At the r2SCAN level, WTi3O8 (space group C2/m) shows an E_form of -3.0 eV atom⁻¹. At the PET-OMat-S (machine-learned potential) level, CsCl-type TiFe shows a mean atomic volume of 13 Å³/atom. When it is measured, the volume is 13.18 Å³/atom (diffraction). According to PBEsol, monoclinic HfTiO4 (space group Pc, monoclinic) ((001)-plane biaxial strain: -2.4%, cell clamped out of plane) has a frequency of the lowest Γ-point optical mode (negative values denote imaginary frequencies) of 133.3 cm^-1. According to PBEsol, Ga2PAs (space group Cmm2) (-2% uniaxial strain along [100]) (remark: doubtful) has a conduction-band effective mass of 0.17 m_e. According to SevenNet-l3i5 (machine-learned potential), rhombohedral Cs2RhCl3I3 (space group R3m, rhombohedral) has an E_form of -1.1 eV atom⁻¹. According to PET-OMat-S (machine-learned potential), Pt4SiGe3 (space group Pm) (remark: without LO-TO splitting) has a highest optical phonon frequency at Γ of 358 cm^-1. According to PBE+U, orthorhombic LiFeF3 (space group Cmc2_1, orthorhombic) has a unit-cell parameter a of 3.255 Å, a lattice constant b of 14.31 Å and a unit-cell parameter c of 4.999 Å. At the LDA level, seifertite (SiO2) shows a mean atomic volume of 8 Å³/atom. In experiments on SiO2 (P3121), the volume is 12.58 Å³/atom (diffraction).